Calculated properties

vacancy-ordered double perovskite PtCs₂Cl₆ in Fm-3m | GGA-PBEsol | mean atomic volume 29 A^3/atom [experiment: volume = 29.41 Å³/atom (diffraction)]
Zr4Ga3Al in Pmm2 | HSE06 hybrid DFT | formation energy from the elements -0.7 eV atom⁻¹
rhombohedral Ag₆SeO₆ in R-3, under biaxial strain of +1% in the (11-20) plane | PET-OMat-S (machine-learned potential) | strain energy per atom 0.511 meV per atom | half-trace of the in-plane stress tensor (compression negative) 0.595 GPa
tetragonal Mg₂GeTe₄ in I-42m | r2SCAN meta-GGA | formation energy from the elements -0.6 eV atom⁻¹
orthorhombic Mg₃CdTe₄ in Pmm2 | GGA-PBEsol | wavenumber of the lowest-lying optical phonon at the Brillouin zone centre (negative if imaginary) 35.79 cm⁻¹ | one-third of the trace of the high-frequency dielectric tensor 6.225 | threshold energy for strong absorption (10 per micrometer) 2.793 eV | optical reflectivity at a wavelength of 589 nm 24.66 % | n at 589 nm 2.959 | Im(ñ) at 589 nm 0.192
As2Se5 in C2/m, on the lattice of As2Te5 | r2SCAN+D3(BJ) | calculated energy band gap 0.0 eV
chalcopyrite MgSiAs₂, under biaxial strain of -3% in the (100) plane | r2SCAN meta-GGA | threshold energy for strong absorption (10 per micrometer) 2.633 eV | optical reflectivity at a wavelength of 589 nm 30.75 % | n at 589 nm 3.490 | Im(ñ) at 589 nm 0.008 | n at 193 nm 1.644 | Im(ñ) at 193 nm 2.482
orthorhombic Cr₂B₃ in Cmcm, under +2.4% shear between [100] and [001] | r2SCAN meta-GGA | mean nearest-neighbor separation 1.901 Å | shortest B–neighbor distance in the first coordination shell 1.700 Å | longest B bond length in the first coordination shell 1.762 Å
cubic CrSi in Pm-3m | HSE06 hybrid DFT (remark: doubtful: it includes the strain energy of another functional's geometry) | formation energy from the elements 0.2 eV atom⁻¹ [experiment: CrSi (P213): formation enthalpy = -53.3 kJ/mol (298 K, Knudsen effusion mass spectrometry)]
tetragonal Pt₂Mo₂W in I4mm, in the WMo₂Co₂ lattice | r2SCAN meta-GGA | N(E) within ~0.2 eV of EF 0.499 states/eV per atom
hexagonal VTi₃C₂P₂ in P-6m2, P-6m2-type order, 20% pairs of dissimilar atoms | rev-vdW-DF2 (remark: doubtful: it includes the strain energy of another functional's geometry) | total-energy difference E − E(ordered P3m1) -0.316 meV per atom
tetragonal Fe₂Na₂OSe₂ in I4/mmm, parallel spins | GGA-PBEsol | mean atomic volume 17 A^3/atom